Simulation summary

- CrO3 in Ama2, no. 40: r2SCAN calculated band gap 2.00 eV [lab value: optical gap = 2.0 eV (crystalline)]
- O5TaV in P2/m, no. 10, at p = 10 GPa: PBEsol lattice constant a 6.210 Å, lattice constant b 3.530 Å, lattice constant c 7.345 Å, density 6.486 g/cm³, mean distance to the nearest neighbour 1.807 Å, shortest distance from O to its first shell of neighbours 1.665 Å
- S in P3_121, no. 152: PBEsol volume 24.8 Å³/atom [lab value: S (Fddd): volume = 25.52 Å³/atom (diffraction)]
- CSTa2 in Amm2, no. 38, (001) in-plane biaxial strain of +2.4%: MACE-MPA-0 (machine-learned potential) volume 14.6 Å³/atom
- Fe2W in P6_3/mmc, no. 194: r2SCAN calculated band gap 0.00 eV
- La2O2Te in I4/mmm, no. 139, using the Dy2O2Te cell parameters: PBE calculated band gap 1.94 eV
- CrN2Nb in P3m1, no. 156: r2SCAN density of states within about 0.2 eV of the Fermi level 0.425 states/eV per atom, mean Fermi velocity 3.915 10⁵ m/s, spin polarisation near the Fermi level 2.27 %, largest spin moment on one atom 2.036 μB
- In3Al3N4As2 in P3m1: PBE+D3 (remark: doubtful: it includes the strain energy of another functional's geometry) formation energy -0.51 eV/atom
- TlI-type SSn, +1.6% strain along [001], no Poisson relaxation: PBE0@PBE (remark: doubtful) calculated band gap 1.47 eV [lab value: unstrained SSn (orthorhombic, Pnma): band gap = 1.08 eV]
- Sr2ZnS3 in Pnma, +1.2% biaxial strain in the (001) plane: PBE longest distance from S to its first shell of neighbours 2.440 Å, strain normal to the (001) plane -0.905 %
- Pd3Zn3SnGe in Pm, +2.4% biaxial strain in the (001) plane: PET-OMat-S (machine-learned potential) energy relative to the unstrained cell 4.356 meV/atom, mean in-plane stress, positive in tension 1.992 GPa
- B11 CuTi: PBE lattice constant a 3.123 Å, lattice constant c 5.925 Å, density 6.403 g/cm³, mean distance to the nearest neighbour 2.606 Å, shortest distance from Ti to its first shell of neighbours 2.645 Å, longest distance from Ti to its first shell of neighbours 3.161 Å [lab value: a = 3.12, c = 5.9 Å (γ, B11); CuTi (amorphous): density = 6.25 g/cm³]
- Al2InN5Sc2 in R-3m, no. 166, 25% unlike-species pairs, R-3m ordering: PBEsol formation energy -1.26 eV/atom
- stannite Cu2Se4SnZn, (001) in-plane biaxial strain of -0.8%: PBEsol volume 22.6 Å³/atom [lab value: unstrained Cu2Se4SnZn (I-42m): volume = 22.93 Å³/atom (diffraction)]
- MgAg2 in Cmcm: optB88-vdW volume 18.4 Å³/atom
- cubic ZrO2 in Fm-3m: HSE06@PBE calculated smallest direct gap 5.669 eV [lab value: ZrO2 (monoclinic, P21/c): smallest direct gap = 5.3 eV (electron energy loss spectroscopy)]
- ordered Sn0.25Si0.75 in R-3m, no. 166, using the GeSi3 cell parameters: LDA shear modulus (Hill average) 39.66 GPa, Young's modulus (Hill average) 107.5 GPa, elastic constant C11 183.7 GPa, elastic constant C12 105.5 GPa, elastic constant C13 86.47 GPa, elastic constant C33 193.6 GPa
- MoN2Zr in R-3m, no. 166: PET-OMat-S (machine-learned potential) volume 11.0 Å³/atom
- ordered InTe0.5S0.5 in R-3m, no. 166: PBEsol density of states within about 0.2 eV of the Fermi level 0.515 states/eV per atom, mean Fermi velocity 6.980 10⁵ m/s
- CsEuGa4H4 in P2/m, no. 10: PET-OMat-S (machine-learned potential) volume 18.5 Å³/atom
- ordered Zr0.5Ti0.5O2 in Pnc2, no. 30: PBEsol lowest optical phonon at the zone centre (negative if imaginary) 101.9 cm⁻¹, mean electronic relative permittivity 6.059, long-wavelength refractive index (mean over directions) 2.462 [lab value: Zr0.5Ti0.5O2 (Pbcn): refractive index = 2.2 (film, at 500 nm)]
- Pt2Zn3 in P6_3/mmc, no. 194: PET-OMat-S (machine-learned potential) elastic constant C44 32.59 GPa, Poisson's ratio (Hill average) 0.418, longitudinal speed of sound in a polycrystal 3.441 km/s, transverse speed of sound in a polycrystal 1.290 km/s, elastic Debye temperature 167.3 K
- HfZrTi2Se8 in P3m1, +2% biaxial strain in the (0001) plane: rev-vdW-DF2 volume 23.8 Å³/atom
- Br2Pb, 2D sheet: PBE0@PBE calculated band gap 4.33 eV
- Al2CoNi in P4/mmm, no. 123: PBE magnetic moment 0.16 μB/atom
- YLuO3 in R32: PBEsol (remark: doubtful) hole mass (harmonic mean over directions) 1.919 m_e
- ordered Cd0.5Zn0.5Te in R3m, no. 160, +2% biaxial (0001) strain at constant perpendicular cell length: PBE (remark: without LO-TO splitting) highest zone-center phonon 157 cm-1
- hexagonal HgO: PBE+D3 calculated smallest direct gap 0.725 eV
- Cl2Co in P-3m1, no. 164, using the CoBr2 cell parameters: LDA (VWN) calculated band gap 0.00 eV [lab value: unstrained Cl2Co (R-3m): optical gap = 3.35 eV (single crystal, charge-transfer absorption edge)]
- cubic O3SrTi, (110) in-plane biaxial strain of -2.4%: PBE lowest optical phonon at the zone centre (negative if imaginary) -134.8 cm⁻¹, mean electronic relative permittivity 6.304 [lab value: unstrained O3SrTi (Pm-3m): electronic permittivity = 6.2 (from n squared)]
- Se2Si in P6_222, no. 180: PBE+D3(BJ) volume 31.9 Å³/atom [lab value: Se2Si (Ibam): volume = 28.28 Å³/atom (diffraction)]
- lonsdaleite (C) in P63/mmc: PBEsol volume 5.6 Å³/atom [lab value: volume = 5.56 Å³/atom (diffraction)]